## fcc cadmium
PBE results
remark: doubtful
mean carrier speed at the Fermi energy: 13.52 10⁵ m/s

## hafnium nitride in P6₃/mmc
LDA results
remark: doubtful
mean carrier speed at the Fermi energy: 5.085 10⁵ m/s

## CoAgAl in I4mm
PBE results
mean carrier speed at the Fermi energy: 4.403 10⁵ m/s

## InAlNSb in P3m1
r2SCAN results
remark: doubtful
mean carrier speed at the Fermi energy: 4.699 10⁵ m/s

## InBi in P4/nmm
PBE results
remark: doubtful
mean carrier speed at the Fermi energy: 6.663 10⁵ m/s

## Cu3Au-type VPt₃
LDA (VWN) results
remark: doubtful
mean carrier speed at the Fermi energy: 2.376 10⁵ m/s

## InGaNSb in R3m
PBEsol results
remark: doubtful
mean carrier speed at the Fermi energy: 4.104 10⁵ m/s

## CuSnO₂ in P4mm
LDA+U results
mean carrier speed at the Fermi energy: 3.517 10⁵ m/s

## titanium disulfide in P3̄m1
LDA results
mean carrier speed at the Fermi energy: 3.554 10⁵ m/s

## TaPbPCl in P3m1
rSCAN results
remark: doubtful
mean carrier speed at the Fermi energy: 5.368 10⁵ m/s

## zirconium nitride in P6₃/mmc
PBE results
remark: doubtful
mean carrier speed at the Fermi energy: 4.704 10⁵ m/s

## WC-type vanadium carbide
PBEsol results
mean carrier speed at the Fermi energy: 2.580 10⁵ m/s
spin polarization around the Fermi energy: -10.78 %
largest local magnetic moment (spin contribution): 0.474 Bohr magnetons

## GaAlSb₂ in Cm
PBE results
remark: doubtful
mean carrier speed at the Fermi energy: 8.717 10⁵ m/s

## L11 CuNi
PBEsol results
mean carrier speed at the Fermi energy: 3.467 10⁵ m/s

## AgCuAl₂ in P4mm
PBE+D3(BJ) results
remark: doubtful
mean carrier speed at the Fermi energy: 7.724 10⁵ m/s

## Ni₂CuZn in Fm3̄m
PBEsol results
mean carrier speed at the Fermi energy: 5.423 10⁵ m/s

## hcp Ni in P63/mmc
LDA results
remark: doubtful
mean carrier speed at the Fermi energy: 1.982 10⁵ m/s

## TaNbTc₂ in Fm3̄m
r2SCAN results
mean carrier speed at the Fermi energy: 5.328 10⁵ m/s

## barium monosilicide in Cmcm
SCAN results
remark: doubtful
mean carrier speed at the Fermi energy: 3.319 10⁵ m/s

## MgPb in Pmma
PBE results
mean carrier speed at the Fermi energy: 11.35 10⁵ m/s

## silver indium selenide in P3m1
PBEsol results
remark: doubtful
mean carrier speed at the Fermi energy: 2.521 10⁵ m/s

## GeAlAsSe in P4/mmm
PBE results
remark: doubtful
mean carrier speed at the Fermi energy: 7.538 10⁵ m/s

## full-Heusler Co₂FeAl
PBE results
mean carrier speed at the Fermi energy: 6.312 10⁵ m/s
largest local magnetic moment (spin contribution): 2.713 Bohr magnetons
experimental value: CoFe0.5Al0.5 (Pm-3m): ordered moment 2.68 μB (film, 10 nm, for Fe, 300 K, XMCD sum rules)

## LiIr in P6̄m2
RPBE results
remark: doubtful
mean carrier speed at the Fermi energy: 4.965 10⁵ m/s